- orthorhombic iron diselenide: PBEsol volume 15.9 Å³/atom; vs lab value: volume = 16.58 Å³/atom (diffraction)